Calculations on the (10-10) surface of YRh2Sn [P63/mmc] (11.5 Å film) with r²SCAN yield a specific surface energy of 1.7 J/m2.
With r²SCAN, we obtain for Au₆Zn₈Sn [R3̄] an average DOS within approximately ±0.4 eV of the Fermi level of 0.250 states/eV per atom.
Calculations on Ni₃Pt₃Al₂ [Fmmm] with HSE06 (remark: doubtful: the cell isn't fully relaxed) yield a volume per atom of 13 Å^3/atom.
Calculations on orthorhombic perovskite neodymium scandium oxide with mTASK yield a maximum site-projected spin moment of 2.868 μ_B. As measured, it has an ordered moment of 2.07 μB (for Nd, 0.5 K, powder neutron diffraction).
With r²SCAN, we obtain for TaNbAsP [Cm] a lattice parameter along the a axis of 12.07 Å, a lattice parameter b of 3.387 Å, a c-axis length of 6.790 Å, a volumetric mass density of 9.469 g/cc, a mean nearest-neighbour distance of 2.561 Å and a lattice parameter β (conventional cell) of 106.3 degrees.
Calculations on Fe₂Al [I4/mmm] with rMS-RPBEl yield an average DOS within approximately ±0.2 eV of the Fermi level of 0.496 states/eV per atom, a Fermi velocity averaged over the Fermi surface of 4.854 10⁵ m/s, a spin polarization near the Fermi level of -23.69 % and a maximum site-projected spin moment of 2.422 μ_B.
Calculations on Nb8Ir [I4/mmm] with vdW-DF2 yield an average DOS within approximately ±0.2 eV of the Fermi level of 0.791 states/eV per atom.
Calculations on a neutral Tb antisite on the Ru site in Ga3RuTb [Pm-3m, No. 221] (simulation box of 30 atoms) with GGA-PBEsol yield an average DOS within approximately ±0.4 eV of the Fermi level of 1.538 states/eV per atom, a spin polarization near the Fermi level of -72.96 %, a net spin magnetisation per cell of 42.18 μ_B and a maximum site-projected spin moment of 6.026 μ_B.